α-SnSe, (100) in-plane biaxial strain of -1.2% by GW (G0W0@PBE) -> computed minimum vertical band gap 0.818 eV [lab value: unstrained SnSe (orthorhombic layered, Pnma): smallest direct gap = 1.06 eV (single crystal, 300 K, spectroscopic ellipsometry)]
trigonal Ga2AlN2P (P3m1), (0001) in-plane biaxial strain of +1.5% by r²SCAN -> volume 14.0 Å³ per atom
orthorhombic HfTiNb2N4 (Pmm2) by PET-MAD-S 1.6 (machine-learned potential) -> lowest optical phonon frequency at Γ (imaginary shown as negative) -115.7 cm-1
rhombohedral Ni2BiBr (R-3m), P = 2 GPa by GGA-PBE -> volume 18.5 Å³ per atom
monoclinic Ca4GeN4 (P2_1/c), (010) in-plane biaxial strain of -3% by r²SCAN -> directionally averaged hole effective mass (harmonic mean) 1.297 m₀, E(ε) − E(0) 18.50 meV/atom, mean in-plane stress (negative in compression) -6.726 GPa
orthorhombic Zr2VPd3Si3 (Amm2) by GGA-PBE -> computed E_gap 0.00 eV
rhombohedral Ba2STe (R-3m), (0001) in-plane biaxial strain of +1.5% by GW (G0W0@PBE) -> computed E_gap 2.83 eV
monoclinic SnGe3Se4 (C2/m), (001) in-plane biaxial strain of +1% by r²SCAN -> E(ε) − E(0) 1.394 meV/atom, mean in-plane stress (negative in compression) 1.025 GPa
rock-salt AgI by GGA-PBEsol -> compression modulus 47 GPa [lab value: bulk modulus = 26 GPa (B1, 298 K, high-pressure phase, extrapolated to zero pressure, Birch-Murnaghan fit with K0' assumed 5.4, high-pressure X-ray diffraction)]
orthorhombic Cd5S4Se (Immm), in the unit cell of Sn5S4Se by DFT-LDA (remark: doubtful) -> near-Fermi-level density of states (DOS, window half-width ≈ 0.2 eV) 0.143 states/eV per atom
GaSb, uniaxial strain ε = +1% along [111] by MACE-MPA-0 (machine-learned potential) (remark: without LO-TO splitting) -> ω_max(Γ) 198 cm-1 [lab value: unstrained GaSb (zinc blende, F-43m): highest zone-centre phonon = 225.6 cm⁻¹ (Raman scattering)]
HgZnSe2 (P3m1) by GGA-PBEsol -> ρ 6.896 g/cm^3, average nearest-neighbour interatomic distance 2.500 Å, lattice parameter along the a axis 4.140 Å, unit cell dimension c 6.879 Å, mean distance d_avg of the 4 nearest atoms from the Se site 2.555 Å